DFT results

We ran PBEsol on tetragonal molybdenum monoboride and found that its mass density is 8.73 g/cm³, its energy relative to competing phases is -104 meV/atom and its N(E_F) is 0.32 per eV per atom. When it is measured, the density is 8.8 g/cm³ (α).
We ran HSE06 on Mg5SeS4 (space group R-3m, No. 166) and found that its computed E_g^dir is 3.94 eV.
When Cd3ZnTe4 (space group P-43m) is calculated with r2SCAN+rVV10, harmonic, the softest cell-doubling zone-boundary phonon in r2SCAN (imaginary frequencies given as negative) is 28 cm-1, the highest zone-centre mode frequency from r²SCAN, neglecting LO–TO splitting is 166 cm-1, the lowest zone-center optical phonon frequency from r2SCAN (imaginary modes shown as negative) is 34 cm-1, the average phonon frequency ⟨ω⟩ calculated with r2SCAN is 107 cm-1, the E_ZPE (r2SCAN) is 20.0 meV/atom and the ω_upper/ω_lower of the lowest phonon gap (r2SCAN, 1 if none) is 1.
When Ag5Cr2F12 (space group C2/m) is calculated with r²SCAN, the magnetic moment per atom is 0.00 μB/atom.
We ran r²SCAN on Ba2Ni2I (space group R-3m) and found that its B_0 is 36 GPa.
We ran r2SCAN+rVV10 on Pd2SeS (space group P42, No. 77) and found that its mass density is 7.27 g/cm³, its energy relative to competing phases is 27 meV/atom, its cohesive energy is 4.07 eV/atom and its N(E_F) is 0.02 per eV per atom.
We ran HSE06+D3 on lanthanum copper oxysulfide (LaCuOS) (space group P4/nmm, No. 129) and found that its atomic volume is 16.1 Å³/atom. In experiments on it, the volume is 17.00 Å³/atom (diffraction).
When the (001) Hf3Si surface (space group Cmcm, No. 63) is calculated with r²SCAN, the surface energy σ is 2.18 J/m².